| Formula | Symmetry | Case | Method | Computed smallest direct gap [eV] | observed |
|---|---|---|---|---|---|
| AgInAt4 | I-4 | +1.6% (001) biaxial strain, out-of-plane dimension fixed | HSE06 | 2.229 | - |
| PN2F5 | P1 | - | HSE06+D3(BJ) | 10.41 | - |
| PtNiO4 | C2/m | - | HISS+SOC | 2.078 | - |
| gallium vanadate | I-4 | - | RS-DDH | 7.075 | - |
| open-framework silicon (Si24) | Cmcm | +1% (010) biaxial strain, out-of-plane dimension fixed | DD-r2SCANH | 1.183 | unstrained Si (Cmcm): smallest direct gap 1.51 eV (single crystal, optical absorption) |
| Zn5S2Te3 | I-4m2 | - | LDA | 1.147 | - |
| GaAl2N3 | I4/mmm | - | HSE06 | 4.975 | GaAl2N3 (alloy, P63mc): band gap 4.87 eV (film, optical transmittance and reflectance) |
| In4GaP4Sb | Imm2 | at 3 GPa | GW (G0W0 from r2SCAN) | 1.056 | - |